First-principles data

1. Mo4ZnGaC2 (P-6m2): PBEsol lowest zone-center optical phonon frequency (negative if imaginary) 78.32 cm⁻¹, phonon-limited in-plane resistivity ρ_ab at 300 K 17.97 uOhm cm, phonon resistivity ρ_ph parallel to c at T = 300 K 86.70 uOhm cm, e-ph coupling constant 0.526, electron MFP at 300 K 4.834 nm
2. R-niobium pentoxide, +2% uniaxial strain along [010]: DD-r²SCANH calculated direct band gap 5.133 eV; vs lab value: unstrained Nb2O5 (orthorhombic, Pbam): band gap = 3.5 eV
3. Ag2In2SSe3 (C2): PBEsol heat of formation -0.39 eV atom⁻¹
4. MoPd3 (I4/mmm): PBEsol K_0 244 GPa
5. lithium oxide (Li2O) (P42/mnm), +3% biaxial strain in the (001) plane: PET-OMAD-S (machine-learned potential) atomic volume 9.8 Å³ per atom; vs lab value: unstrained Li2O (Fm-3m): volume = 8.18 Å³/atom (diffraction)
6. L12 NbRh3, -3% biaxial strain in the (111) plane: HISS DOS within ~0.2 eV of E_F 0.308 states/eV per atom, avg. Fermi velocity v_F 7.710 10⁵ m/s, strain energy 59.45 meV/atom, ⟨σ_∥⟩ (tension positive) -24.10 GPa
7. Sn2GeSi (Fmm2): PET-MAD-S 1.6 (machine-learned potential) heat of formation 0.22 eV atom⁻¹
8. chalcopyrite-type zinc silicon phosphide, +0.5% biaxial strain in the (001) plane: r2SCAN atomic volume 19.0 Å³ per atom